DFT results

Compound	Space group	Case	Functional	Remark	Result	lab value
ordered AlP0.5As0.5	#115	-	GFN1-xTB (tight binding)	-	VRH shear modulus G 33.45 GPa; Hill-averaged Young's modulus 86.40 GPa; C11 122.2 GPa; C12 31.47 GPa; C13 54.08 GPa; C33 97.71 GPa	-
Al2AsSb	P-4m2	on the lattice of Ga2AsSb	PBEsol	-	average nearest-neighbor distance 2.519 Å; ⟨dNN⟩ (Al site, 4-fold coordination) 2.553 Å	-
VTaO5	#62	-	PBE+U	-	ΔEf -2.90 eV atom⁻¹	-
rock-salt LaSb	Fm-3m	+1% biaxial strain in the (001) plane	WC+SOC	doubtful	electronic density of states near the Fermi level (within about 0.2 eV) 0.149 states/eV per atom	-
LiAlS2	P3m1	-	HSE06	-	calculated minimum direct band gap 2.661 eV	-
Li7Cu2N3	R-3m	-	PBE	-	ΔEf -0.35 eV atom⁻¹	-
NbZrSi2	#47	-	PBEsol	-	D_calc 6.066 g/cm^3; average nearest-neighbor distance 2.657 Å; lattice parameter along the a axis 3.705 Å; unit-cell edge length b 3.808 Å; unit-cell edge length c 4.662 Å; ⟨dNN⟩ (Zr site, 12-fold coordination) 2.881 Å	-
18R-ZnS	R3m	-	PBEsol	-	volume 19.2 A^3/atom	ZnS (10-layer polytype, P63mc): volume = 19.76 Å³/atom (diffraction)
SiGa	#119	-	r²SCAN	-	electronic density of states near the Fermi level (within about 0.2 eV) 0.421 states/eV per atom; average vF 11.67 10⁵ m/s	-
GaIn2As2Sb	#44	under biaxial strain of +1.5% in the (001) plane	PBE	-	volume 30.2 A^3/atom	-
VHfO4	#14	+0.8% [010] uniaxial strain	PBEsol	doubtful: the average over energy may be far from the value at the Fermi level itself, and can even change the other way	spin polarisation near the Fermi level 95.66 %	-
ordered Sn0.25Ge0.75Se2	#81	-	PET-MAD-S 1.6 (machine-learned potential)	-	C44 21.06 GPa	-